Simulation summary

* Ni4AgW in F-43m, No. 216: SevenNet-0 (machine-learned potential) formation energy 0.10 eV/atom
* VLiS3 in Cm, No. 8: RPA@r²SCAN formation energy -0.94 eV/atom
* Sb2Se3 in Fdd2, No. 43: PBEsol formation energy -0.18 eV/atom; vs lab value: Sb2Se3 (Pnma): formation enthalpy -128 kJ/mol (at 298.15 K, by direct synthesis calorimetry)
* H2I3 in Fdd2, No. 43: BEEF-vdW (remark: doubtful: it relaxed to a cell whose proportions differ from the given one's by over 8%) formation energy -0.10 eV/atom